Calculated properties

Measurements on Ba2OTe (P4/nmm) find a band gap of 2.93 eV (single crystal, optical absorption edge). According to HSE06, Ba2OTe (space group P4/nmm) has a calculated least direct gap of 1.78 eV and a calculated band gap with spin-orbit coupling of 1.62 eV. At the HSE06 level, CsPt2Se3 (space group R-3m) shows a calculated least direct gap of 1.77 eV.